First-principles data

[r²SCAN] zirconium tin oxide (ZrSnO4) (P2/c, No. 13) (remark: without LO-TO splitting): highest zone-center phonon = 750 cm⁻¹
[r²SCAN] Gd3AsO7 (Pnma, No. 62) (remark: without LO-TO splitting): highest zone-center phonon = 728 cm⁻¹
[r²SCANh] anatase titanium(IV) oxide (I4_1/amd, No. 141) (remark: without LO-TO splitting): highest zone-center phonon = 642 cm⁻¹; vs measured: highest zone-centre phonon 639 cm⁻¹ (anatase, powder, Raman)
[r²SCAN] cubic gallium monoarsenide (remark: without LO-TO splitting): highest zone-center phonon = 265 cm⁻¹; vs measured: highest zone-centre phonon 269.1 cm⁻¹ (polycrystal, 295 K, micro-Raman)
[r²SCAN+U] CrZrSbO6 (P4_2nm, No. 102) (remark: without LO-TO splitting): highest zone-center phonon = 793 cm⁻¹
[r²SCAN] BaMnTeO6 (P312, No. 149) (remark: without LO-TO splitting): highest zone-center phonon = 694 cm⁻¹
[r²SCANh] bismuth molybdenum oxide (Bi2Mo2O9) (Pbcn, No. 60) (remark: without LO-TO splitting): highest zone-center phonon = 1013 cm⁻¹
[HSE06] α-lithium metaaluminate (R-3m, No. 166) (remark: without LO-TO splitting): highest zone-center phonon = 736 cm⁻¹
[HSEsol] MgZn3Te4 (I-42m) (remark: without LO-TO splitting): highest zone-center phonon = 264 cm⁻¹
[r²SCANh] zirconium molybdenum oxide (ZrMoO5) (C2/c, No. 15) (remark: without LO-TO splitting): highest zone-center phonon = 995 cm⁻¹
[r²SCANh] Bi2Sc4O9 (P1) (remark: without LO-TO splitting): highest zone-center phonon = 695 cm⁻¹
[r²SCAN+rVV10] magnesium manganese selenide (Mg4MnSe5) (I-4, No. 82) (remark: without LO-TO splitting): highest zone-center phonon = 298 cm⁻¹
[HSE06+D3] Bi3In5Se12 (Ia-3d) (remark: without LO-TO splitting): highest zone-center phonon = 268 cm⁻¹
[HSE06] Al2Si2O7 (C2/c, No. 15) (remark: without LO-TO splitting): highest zone-center phonon = 1135 cm⁻¹
[r²SCANh] Sr3Al3TaSi2O14 (P321) (remark: without LO-TO splitting): highest zone-center phonon = 1013 cm⁻¹
[r²SCAN] Ti3Ge7O20 (Cmmm, No. 65) (remark: without LO-TO splitting): highest zone-center phonon = 836 cm⁻¹